Calculated properties

DFT-LDA gives the (010) surface of CsNa2F3 [Immm] (11.4 Å film) an electron affinity (EA) of 1.39 eV.
r²SCAN+rVV10 predicts that a sheet of Cu2MoSe4 [I-42m] (2 layers) has an electron affinity (EA) of 4.40 eV.
HSE12 gives the (010) surface of Bi4SeTe5 [C2/m] (6.5 Å film) an electron affinity (EA) of 4.11 eV.
r2SCAN meta-GGA gives the (11-20) surface of RbLi2InCl6 [R-3] (9.6 Å film) an electron affinity (EA) of 3.80 eV.
BEEF-vdW predicts that a 2D sheet of Hf₂ZrSnS₈ [C2/m] (3 layers) has an electron affinity (EA) of 5.84 eV.
DFT (PBEsol) gives Ca₅As₄P₄(010) [C2/m] (6.0 Å film) an electron affinity (EA) of 2.35 eV.
HISS+SOC gives Ta₂SnO₆(110) [C2/m] (7.1 Å film) an electron affinity (EA) of 2.42 eV.
mTASK predicts that MgZrN₂(110) [I4₁/amd] (4.7 Å film) has an electron affinity (EA) of 1.69 eV.
DFT (PBEsol) predicts that the (11-20) surface of LaAlWO6 [P312] (5.1 Å film) has an electron affinity (EA) of 4.52 eV.
HSE06 hybrid DFT predicts that FeCr₂Se₄(010) [C2/m] (3.6 Å film) (remark: doubtful) has an electron affinity (EA) of 5.09 eV.
r²SCAN+rVV10 predicts that CaAl2Si2-type BaMg₂As₂(112̄0) [P3̄m1] (11.2 Å film) has an electron affinity (EA) of 2.73 eV.
r²SCAN+SOC predicts that In₄AlPSb₄(010) [Imm2] (11.2 Å film) has an electron affinity (EA) of 3.97 eV.
DFT (PBEsol) predicts that Ge₅S₂Se₂Te(112̄0) [R3m] (7.8 Å film) has an electron affinity (EA) of 4.12 eV.
HSEsol predicts that WTiO₄(100) [P2₁2₁2] (9.3 Å film) has an electron affinity (EA) of 5.23 eV.
r²SCAN+D3(BJ) predicts that a 2D sheet of PdSnSe₄ [C2/m] (4 layers) has an electron affinity (EA) of 5.15 eV.
r2SCAN meta-GGA predicts that YSc₂N₃(001) [P4/nmm] (13.8 Å film) has an electron affinity (EA) of 2.34 eV.
mTASK gives a 2D sheet of NbOBr₂ an electron affinity (EA) of 4.29 eV.
DFT-LDA gives the (100) surface of Sc2Te3 [Fddd] (8.1 Å film) an electron affinity (EA) of 4.67 eV.
HISS+SOC predicts that a 2D sheet of TiGeTe₄ [Cmc2₁] (2 layers) has an electron affinity (EA) of 3.97 eV.
HSEsol predicts that Mg₂AgInS₄(010) [Cm] (10.1 Å film) has an electron affinity (EA) of 3.98 eV.
TASK predicts that Sc₂InN₃(001) [Cmcm] (4.5 Å film) has an electron affinity (EA) of 1.33 eV.
HSE06 hybrid DFT gives MgZn₃SeTe₃(010) [Cm] (10.7 Å film) an electron affinity (EA) of 3.24 eV.
r²SCAN+D3(BJ)-ATM predicts that the (010) surface of Ca2AlBiO6 [P21/c] (5.6 Å film) has an electron affinity (EA) of 4.03 eV.
TASK gives YbBr₂(010) [Pnnm] (6.8 Å film) (remark: 4f levels left out) an electron affinity (EA) of 0.62 eV.
N12-SX predicts that the (010) surface of LiCNS [Pnma] (3.6 Å film) has an electron affinity (EA) of 1.38 eV.
DFT (PBEsol) gives Cs₂CuAuI₆(100) [I4/mmm] (8.1 Å film) an electron affinity (EA) of 4.90 eV.
DFT (PBEsol) predicts that Ge₆SiC(112̄0) [R3m] (3.8 Å film) has an electron affinity (EA) of 4.39 eV.
HSEsol predicts that rhombohedral NdOF(112̄0) [R3̄m] (3.9 Å film) has an electron affinity (EA) of 1.09 eV.
r²SCAN+D4 gives Li₆UO₆(101̄1) [R3̄m] (15.5 Å film) an electron affinity (EA) of 2.56 eV.
HISS predicts that RbHgTlCl₆(112̄0) [P312] (13.6 Å film) has an electron affinity (EA) of 4.72 eV.
DFT (PBEsol) gives InP(110) (14.5 Å film) an electron affinity (EA) of 4.18 eV. As measured, it has an electron affinity of 4.4 eV ((110) face, derived from the photoelectric threshold).
r²SCAN+D4 predicts that the (010) surface of Rb5H3Cl2 [C2/m] (8.7 Å film) (remark: doubtful: the cells may differ in a second way, such as a distortion that only some of them made, so their differences needn't come from the stated change) has an electron affinity (EA) of 0.43 eV.